cubic Ni2AgSn in Fm-3m, no. 225
functional: r²SCAN
formation enthalpy: 0.01 eV atom⁻¹

cubic K2CuMnF6 in Fm-3m, no. 225
functional: PBE
remark: doubtful: it includes the strain energy of another functional's geometry
formation enthalpy: -2.53 eV atom⁻¹

orthorhombic Ag6GaSb in Pmm2, no. 25
functional: LDA
remark: doubtful: it includes the strain energy of another functional's geometry
formation enthalpy: 0.01 eV atom⁻¹

tetragonal BaPbTi2O6 in P4/mmm, no. 123
functional: LDA
remark: doubtful: it includes the strain energy of another functional's geometry
formation enthalpy: -3.01 eV atom⁻¹

tetragonal Hf3MoC2N2 in P4mm, no. 99
functional: PBE
formation enthalpy: -1.01 eV atom⁻¹

Hf2MoN3 in P-3m1
functional: PBE
formation enthalpy: -1.19 eV atom⁻¹

Li4Rh2HgSi in R3m
functional: optB88-vdW
formation enthalpy: -0.49 eV atom⁻¹

monoclinic TaNb3As2P2 in Cm, no. 8
functional: MACE-MPA-0 (machine-learned potential)
formation enthalpy: -0.78 eV atom⁻¹

γ-H2CdO2
functional: LDA
formation enthalpy: -1.37 eV atom⁻¹
expt.: H2CdO2 (phase not stated): formation enthalpy = -133.26 kcal/mol (298 K, active form)

Co3Cu3Sb2 in P4mm
functional: PBEsol
formation enthalpy: 0.10 eV atom⁻¹

orthorhombic AuAg2Sn in Amm2, no. 38
functional: PBE
formation enthalpy: -0.05 eV atom⁻¹

hexagonal B6N5As in P-62m, no. 189
functional: PET-OMAD-S (machine-learned potential)
remark: doubtful: it includes the strain energy of another functional's geometry
formation enthalpy: -0.72 eV atom⁻¹

rhombohedral Ga4InP4As in R3m, no. 160
functional: r²SCAN
remark: doubtful: it includes the strain energy of another functional's geometry
formation enthalpy: -0.45 eV atom⁻¹

HfGeO4 in P-421m
functional: PBEsol
formation enthalpy: -2.55 eV atom⁻¹

tetragonal Ba3HfPb2O9 in P4/mmm, no. 123
functional: PBE
formation enthalpy: -2.20 eV atom⁻¹

LiGaIr4O8 in F-43m
functional: MACE-MPA-0 (machine-learned potential)
formation enthalpy: -0.93 eV atom⁻¹

MgSiTa2O8 in P2
functional: MACE-MPA-0 (machine-learned potential)
formation enthalpy: -2.93 eV atom⁻¹

LaYTaNbO8 in P2
functional: r²SCAN
formation enthalpy: -3.53 eV atom⁻¹

cubic magnesium silicide
functional: revPBE+D3(BJ)
formation enthalpy: -0.16 eV atom⁻¹
expt.: formation enthalpy = -67 kJ/mol

hexagonal zinc sulfide
functional: PBE+D3(BJ)
remark: doubtful: it includes the strain energy of another functional's geometry
formation enthalpy: -0.87 eV atom⁻¹
expt.: ZnS (cubic, F-43m): formation enthalpy = -205.2 kJ/mol (298 K)

rhombohedral YAlN2 in R-3m, no. 166
functional: PBEsol
formation enthalpy: -1.40 eV atom⁻¹

tetragonal Na5Cl4Br in I4/mmm, no. 139
functional: PBE+D3(BJ)
remark: doubtful: it includes the strain energy of another functional's geometry
formation enthalpy: -1.92 eV atom⁻¹

orthorhombic W3MoSe6Te2 in Pmm2, no. 25
functional: PET-OMat-S+D3(BJ) (machine-learned potential)
formation enthalpy: -0.46 eV atom⁻¹

hexagonal YLiSi in P-62m, no. 189
functional: PBE
formation enthalpy: -0.64 eV atom⁻¹